Simulation summary

Calculations on a (131)-oriented Mg$_8$ZnN$_6$ surface (C222) with DFT-r2SCAN (remark: may be polar) yield a surface energy of 0.64 J/m2.
With DFT-r2SCAN, we obtain for a (10$\bar{1}$0)-oriented ordered Ba$_{1.75}$Ca$_{0.25}$MnFeO$_6$ surface (R3m) a surface energy of 0.72 J/m2.
With DFT-HSE06, we obtain for Sr$_3$In$_2$P$_4$ (Pnnm) a calculated least direct gap of 1.33 eV.
With r2SCAN+rVV10, we obtain for 1T-ZrSe2 (P-3m1) a shear modulus of 24 GPa and a Young's modulus of 58 GPa.
With r2SCAN+rVV10, we obtain for Bi4Te5Se (Cm) a bulk modulus of 30 GPa.
Calculations on a (001)-oriented Zr$_4$N surface (Cmce) (slab: large) with RPBE yield an adsorption energy of H by RPBE of -1.22 eV.
With r2SCANh, we obtain for Ba$_3$PbSn$_{12}$O$_{16}$ (P$\bar{6}$) a calculated band gap of 2.63 eV.
As measured, Bi2GeTe4 (R-3m) has a volume of 29.61 Å³/atom (diffraction). With r2SCAN+rVV10, we obtain for Bi$_2$GeTe$_4$ (R$\bar{3}$m) a volume of 32.6 Å³/atom.